First-principles data

Q: What does HSE06 give for intermetallic LaRu2 (space group Fd-3m) (on the lattice of LaCo2)?
A: The calculated band-gap energy is 0.00 eV.
Experimentally, unstrained LaRu2 (Fd-3m) has a band gap of 0 eV (a metal, no gap).

Task: estimate the PBEsol result for beryllium zinc selenide (Be3ZnSe4) (space group P-43m) (at 7.5 GPa).
Answer: calculated band-gap energy 2.39 eV

Task: estimate the r2SCAN result for intermetallic Nd2Ir3Pt (space group R-3m).
Answer: calculated band-gap energy 0.00 eV

Task: estimate the DD-PBE0 result for Rb4TeHI (space group I4mm).
Answer: calculated band-gap energy 4.00 eV

Task: estimate the WC result for barium arsenide (Ba3As2) (space group P-3m1).
Answer: calculated band-gap energy 0.81 eV

Task: estimate the r2SCAN result for intermetallic CaAuLi (space group Imm2) (at 4.5 GPa).
Answer: calculated band-gap energy 0.00 eV
Experiment gives CaAuLi (Pnma) at ambient pressure a band gap of 0 eV (metallic, no gap).

Q: What does LDA give for Au2Cu2InSn (space group I4mm)?
A: The calculated band-gap energy is 0.00 eV.

Task: estimate the PBEsol result for ZrRu2Ge (space group Fm-3m).
Answer: calculated band-gap energy 0.00 eV